Compound & Space group & System & Method & Result & observed \\
\hline
Ti$_{3}$Co$_{20}$B$_{6}$ & Fm$\bar{3}$m & - & r2SCAN meta-GGA & ΔE$_{f}$ -0.27 eV/atom & - \\
SrGeTeO$_{6}$ & P312 & (11$\bar{2}$2)-oriented surface & r2SCAN meta-GGA & surface energy σ 1.03 J m⁻² & - \\
MnNi4Al3 & R-3m & - & r2SCAN meta-GGA & cell volume per atom 11.8 A^3/atom & - \\
V4GaC2 & Cmcm & compare: mixture & PBEsol against the same mixture relaxed again & PBEsol energy relative to the mixture of competing phases 61 meV atom⁻¹ & - \\
Zr2GeTe & P63/mmc & (0001) surface & r2SCAN meta-GGA & surface energy σ 1.16 J m⁻² & - \\
Gd8Al7SbO24 & P-1 & (201) surface & r2SCAN meta-GGA & surface energy σ 1.08 J m⁻² & - \\
Cs$_{2}$SCl$_{6}$ & Fm$\bar{3}$m & - & r2SCAN+rVV10 & calculated energy gap 2.36 eV & - \\
ordered Mg$_{0.25}$Cd$_{0.25}$Zn$_{0.5}$Te & I$\bar{4}$ & - & HSE06 hybrid DFT & calculated minimum direct band gap 2.31 eV; calculated electronic band gap E$_{g}$ with SOC included 2.02 eV & - \\
ErCuAs$_{2}$ & P4/nmm & - & r2SCAN+rVV10 & cell volume per atom 18.0 A^3/atom & volume 18.30 Å³/atom (293 K, diffraction) \\
NdCoGe3 & I4mm & - & r2SCAN meta-GGA & cell volume per atom 18.1 A^3/atom & - \\
Y$_{2}$InN & Cmcm & neutral N vacancy ($\mathrm{V_{N}}$), N-rich & r2SCAN meta-GGA & ΔE$_{f}$ 4.22 eV & - \\
Zr$_{3}$Ge$_{2}$ & P4/mbm & - & DFT (PBEsol) & net spin moment 0.00 μ_B/atom & - \\